We ran r2SCAN+rVV10, from the Fermi surface on HSeZr (Cm) and found that its average Drude plasma frequency is 0.86 eV.
We ran r2SCAN, from the Fermi surface on Co2Pt3 (I4/mmm) and found that its average Drude plasma frequency is 6.60 eV.
When L10 MnRh is calculated with r2SCAN, from the Fermi surface, the average Drude plasma frequency is 4.22 eV.
We ran r2SCAN+rVV10, from the Fermi surface on Bi2Ge2Zr5 (Cmce) and found that its average Drude plasma frequency is 1.93 eV.
We ran r2SCAN+rVV10, from the Fermi surface on Na3S8Sn4 (C2/m) and found that its average Drude plasma frequency is 2.55 eV.
We ran r2SCAN, from the Fermi surface on Nb3O10Sr4 (I4/mmm) and found that its average Drude plasma frequency is 3.56 eV.
We ran r2SCAN, from the Fermi surface on C3TlZr4 (R-3m) and found that its average Drude plasma frequency is 3.31 eV.
We ran r2SCAN+rVV10, from the Fermi surface on GaSe8Zr4 (F-43m) and found that its average Drude plasma frequency is 1.79 eV.
When Co2KN2 (I4/mcm) is calculated with r2SCAN+rVV10, from the Fermi surface, the average Drude plasma frequency is 2.23 eV.
We ran r2SCAN, from the Fermi surface on Al8CoSr2 (P4/mmm) and found that its average Drude plasma frequency is 4.05 eV.
We ran r2SCAN, from the Fermi surface on SrSb3O7 (Pnma) and found that its average Drude plasma frequency is 0.40 eV.
When layered perovskite O4RuSr2 (I4/mmm) is calculated with r2SCAN, from the Fermi surface, the average Drude plasma frequency is 2.50 eV. In experiments on it, the plasma energy is 3.4 eV (in the basal plane, the total of two Drude terms, at 290 K, by reflectivity and ellipsometry, on a single crystal).
We ran r2SCAN, from the Fermi surface on N2SiTi3 (P63/mmc) and found that its average Drude plasma frequency is 3.15 eV.
When Cd3Mg6Tl (P21/m) is calculated with r2SCAN, from the Fermi surface, the average Drude plasma frequency is 5.11 eV.
We ran r2SCAN, from the Fermi surface on NiRh2S4 (Fd-3m) and found that its average Drude plasma frequency is 2.12 eV.
We ran r2SCAN+rVV10, from the Fermi surface on LiZrSe2 (P-3m1) and found that its average Drude plasma frequency is 4.08 eV.
When Al4Ba (I4/mmm) is calculated with r2SCAN, from the Fermi surface, the average Drude plasma frequency is 3.84 eV.
When AgZn3 (P-6m2) is calculated with r2SCAN, from the Fermi surface, the average Drude plasma frequency is 8.21 eV.
We ran r2SCAN, from the Fermi surface on Nb5O9Sr2 (P4/mmm) and found that its average Drude plasma frequency is 3.09 eV.
When antiperovskite AlCTi3 is calculated with r2SCAN, from the Fermi surface, the average Drude plasma frequency is 3.14 eV.
When In5Te6 (C2/m) is calculated with r2SCAN+rVV10, from the Fermi surface, the average Drude plasma frequency is 4.01 eV.
We ran r2SCAN, from the Fermi surface on B2TaW (Amm2) and found that its average Drude plasma frequency is 6.36 eV.
We ran r2SCAN, from the Fermi surface on PPd5Zn (P4/mmm) and found that its average Drude plasma frequency is 4.70 eV.
We ran r2SCAN, from the Fermi surface on HfN4Sc4 (R-3m) and found that its average Drude plasma frequency is 3.58 eV.
When Al10Fe2Th (Cmcm) is calculated with r2SCAN, from the Fermi surface, the average Drude plasma frequency is 2.04 eV.
When V4AlSn (P3m1) is calculated with r2SCAN, from the Fermi surface, the average Drude plasma frequency is 2.79 eV.
When Ag4Li4Sn (I4/mmm) is calculated with r2SCAN+rVV10, from the Fermi surface, the average Drude plasma frequency is 5.66 eV.
We ran r2SCAN, from the Fermi surface on IrZr (Cmcm) and found that its average Drude plasma frequency is 4.26 eV.
When ScNiCu (Cmcm) is calculated with r2SCAN, from the Fermi surface, the average Drude plasma frequency is 4.21 eV.
We ran r2SCAN, from the Fermi surface on GaNi2Y2 (Immm) and found that its average Drude plasma frequency is 3.90 eV.
When Be2Ni (Fddd) is calculated with r2SCAN, from the Fermi surface, the average Drude plasma frequency is 5.10 eV.
When Pt2Si2Y (I4/mmm) is calculated with r2SCAN+rVV10, from the Fermi surface, the average Drude plasma frequency is 5.21 eV.